DFT results

| crystal | space group | expt. | theory | result |
|---|---|---|---|---|
| SnGeS4 | I-4 | - | r²SCAN | average volume per atom 27 Å^3/atom |
| EuSnI4 | P2/m | - | r²SCAN | density 4.79 g/cc; energy above the convex hull of competing phases -1 meV/atom; cohesive energy (E_coh) 2.94 eV atom⁻¹ |
| Mn2Ga3 | P4/m | - | r²SCAN | modulus of rigidity 58 GPa; Young's modulus (Y) 144 GPa |
| chalcopyrite NaPN2 | - | - | AFQMC on cohesion (against r2SCAN) | auxiliary-field quantum Monte Carlo correction to the cohesive energy 0.03 eV atom⁻¹ |
| CeCrN2 | Pnma | - | r²SCAN | bulk modulus B 191 GPa |
| LiSrGe2 | Pnma | - | r²SCAN | modulus of rigidity 32 GPa; Young's modulus (Y) 76 GPa |
| Hg3Te2Br2(100) surface | I213 | - | r2SCAN+rVV10 | surface energy γ 0.4 J m-2 |
| orthorhombic Bi2SiO5 | Cmc21 | - | r²SCAN | average volume per atom 14 Å^3/atom |
| Zn2Sb2O7 | Fd-3m | - | HSE | average volume per atom 12 Å^3/atom |
| ZrTi2Bi | P42/mmc | - | r²SCAN | average volume per atom 20 Å^3/atom |
| MgAl2SiN4 | Pmn21 | - | AFQMC on cohesion (against r2SCAN) | auxiliary-field quantum Monte Carlo correction to the cohesive energy 0.03 eV atom⁻¹ |
| Sr4V4O11 | C2 | - | r2SCAN+U+rVV10 | theoretical energy gap 1.2 eV |
| FeAl | P4/mmm | FeAl (Pm-3m): bulk modulus = 152 GPa | r²SCAN | bulk modulus B 141 GPa |
| MnNi3Ga(100) surface | Immm | - | r²SCAN | E_vac − EF 4.4 eV |
| SrNiN | Pnma | - | r²SCAN | density 5.11 g/cc; energy above the convex hull of competing phases -36 meV/atom; cohesive energy (E_coh) 4.40 eV atom⁻¹; N(EF) 0.07 per eV per atom |
| Zr3V3C | Fd-3m | - | r²SCAN | density 6.26 g/cc; energy above the convex hull of competing phases 87 meV/atom; cohesive energy (E_coh) 5.76 eV atom⁻¹; N(EF) 0.82 per eV per atom |